| Formula | Space group | lab value | Method | Remark | Result |
|---|---|---|---|---|---|
| hexagonal perovskite barium nickelate | - | - | r2SCAN with spin-orbit coupling | - | valence-band-edge spin splitting calculated with r²SCAN 0.000 meV; r2SCAN Rashba coefficient αR at the valence band maximum 0.00 eV Å; CB-edge spin splitting Δc from r2SCAN 0.000 meV; r2SCAN Rashba coefficient αR at the CBM 0.00 eV Å; valley splitting energy at the top of the valence band with the r2SCAN meta-GGA 0.000 meV |
| tetragonal CsHBr2 | I4/mcm | - | PBE0 | - | E_form -1.15 eV atom⁻¹ |
| hexagonal Ni3MgLi2N3 | P-62m | - | r2SCAN meta-GGA | - | total magnetic moment per atom 0.00 μB/atom |
| orthorhombic SnF2 (stannous fluoride) | Fdd2 | SnF2 (P212121): volume 18.11 Å³/atom (diffraction) | r2SCAN meta-GGA | - | atomic volume 18.6 Å³/atom |
| orthorhombic BeRb2Se2 | Ibam | - | r2SCAN+rVV10 | - | atomic volume 28.8 Å³/atom |
| trigonal Pt3Mg2Li4Ge3 | P3m1 | - | r2SCAN meta-GGA | - | total magnetic moment per atom 0.00 μB/atom |
| tetragonal Ir2LaB2C | I4/mmm | - | r2SCAN meta-GGA | - | E_form -0.64 eV atom⁻¹ |
| LiRh2Zn | Fm-3m | - | r2SCAN meta-GGA | - | theoretical bandgap 0.00 eV |
| zinc-blende cadmium selenide | F-43m | zone-centre TO phonon 169 cm⁻¹ (zincblende, 300 K) | r2SCAN+rVV10 | - | lowest optical phonon frequency ω_opt(Γ) 167 cm⁻¹; frequency of the highest optical mode at q = 0 neglecting LO–TO splitting 167 cm⁻¹ |
| rhombohedral Tc3Ti | R-3m | - | r2SCAN meta-GGA | - | total magnetic moment per atom 0.00 μB/atom |
| orthorhombic NaHCl2 | Pnnm | - | r2SCAN meta-GGA | - | ρ 1.90 g/cc; energy above the convex hull of competing phases 5 meV per atom; cohesive energy Ec 2.84 eV atom⁻¹ |
| trigonal Zn3Y2Si | P3m1 | - | DFT (PBEsol) | - | bulk resistivity at room temperature 45.3 μΩ cm |
| tetragonal Zn4Ba | I4/mmm | - | r2SCAN meta-GGA | - | ρ 6.07 g/cc; cohesive energy Ec 1.78 eV atom⁻¹; density of states at the Fermi level 0.667 per eV per atom |
| rhombohedral TaSr3LiO6 | R-3c | - | r2SCAN meta-GGA | - | high-frequency dielectric constant 3.69; lowest optical phonon frequency ω_opt(Γ) 78 cm⁻¹; highest zone-centre phonon wavenumber with the longitudinal-optical (LO) correction 748 cm⁻¹ |
| tetragonal InNaGeTe4 | I-4 | - | r2SCAN+rVV10 | - | E_form -0.42 eV atom⁻¹ |
| orthorhombic HfOBr2 | Immm | - | r2SCAN meta-GGA | without LO-TO splitting | highest phonon wavenumber at q = 0 (without LO–TO splitting) 457 cm⁻¹ |